Formula, Space group, System, Functional, Remark, Result, experimental value
orthorhombic Bi3V, #62, -, r²SCAN+rVV10, -, computed bandgap energy 0.00 eV, -
hexagonal C2Cr2GaNb, #194, -, r2SCAN meta-GGA, -, net magnetic moment μ 0.66 μ_B/atom, -
triclinic Fe2HO3, #1, -, r²SCAN+U+rVV10, -, modulus of rigidity 29 GPa; Young's modulus E 79 GPa, -
pseudocubic P4Si3, #215, -, r²SCAN+rVV10, -, net magnetic moment μ 0.00 μ_B/atom, -
FeGa2Sn, I-4, -, r2SCAN meta-GGA, the magnetic order is undecided, maximum atomic magnetic moment μ_max 2.72 Bohr magnetons; volume magnetization μ_0M 0.37 T; magnitude of the spin polarization at the Fermi level 8 %; ferromagnetic stabilization energy relative to the lowest competing magnetic order 0.0 meV per magnetic atom, -
tetragonal Mn2O4Zr, #91, -, r²SCAN+U, -, net magnetic moment μ 0.00 μ_B/atom, -
monoclinic Nb3PS5Ti, #4, -, r2SCAN meta-GGA, -, net magnetic moment μ 0.00 μ_B/atom, -
MnSc2HfSe6, R-3, -, r²SCAN+rVV10, -, computed bandgap energy 1.06 eV, -
hexagonal AgBaP, #194, -, HSEsol, -, average volume per atom 25.2 Å^3/atom, volume = 25.76 Å³/atom (diffraction)
tetragonal KNaNdO5Ta, #129, -, r²SCANh, 4f levels left out, computed minimum direct band gap 4.76 eV; computed band gap in the presence of spin-orbit coupling 4.76 eV, -
monoclinic Cu3Nb2V5, #10, -, r2SCAN meta-GGA, -, density 7.60 g/cm3; energy relative to competing phases 73 meV per atom; cohesive energy (E_coh) 4.76 eV per atom; total DOS at the Fermi energy 0.90 per eV per atom, -
orthorhombic FeMnRu2, #40, -, GGA-PBEsol, -, formation energy per atom 0.03 eV per atom, -
MgSi2Se5, P-1, -, r²SCAN+rVV10, -, formation energy per atom -0.70 eV per atom, -
monoclinic BiCo2Se5Y, #5, -, r²SCAN+rVV10, -, formation energy per atom -0.80 eV per atom, -
orthorhombic NiO3Te, #62, -, r²SCAN+U, -, "V_avg (vs. Li, lower cutoff 1.5 V) 1.97 V; Li storage capacity down to 1.5 V 915 mAh/g; volume expansion on discharge to 1.5 V vs. Li metal 158 %", -
trigonal H6SrTh2, #164, -, r2SCAN meta-GGA, -, modulus of rigidity 36 GPa; Young's modulus E 93 GPa, -
monoclinic Al2CrCu6O10Ti, #8, -, r²SCAN+U, the magnetic order is undecided, net magnetic moment μ 0.10 μ_B/atom, -
trigonal GaN4ScZnZr, #156, -, r2SCAN meta-GGA, -, density 5.75 g/cm3; energy relative to competing phases 5 meV per atom; cohesive energy (E_coh) 5.41 eV per atom, -
MnAl3N4, Cm, (001) surface, r2SCAN meta-GGA, -, surface energy 1.81 J/m2, -
triclinic Fe2NiSe3, #2, -, r²SCAN+rVV10, -, average volume per atom 19.6 Å^3/atom, -
triclinic BaCl6Ni2, #2, -, r²SCAN+U, -, formation energy per atom -1.65 eV per atom, -
BaSnSb2S6, C2/c, -, r2SCAN meta-GGA, -, density 4.11 g/cm3; energy relative to competing phases 35 meV per atom; cohesive energy (E_coh) 3.62 eV per atom, -
hexagonal C2MnSc, #194, -, r2SCAN meta-GGA, -, modulus of rigidity 128 GPa; Young's modulus E 309 GPa, -
trigonal AuSe2Y, #156, -, r²SCAN+rVV10, -, density 7.26 g/cm3; energy relative to competing phases 170 meV per atom; cohesive energy (E_coh) 4.62 eV per atom, -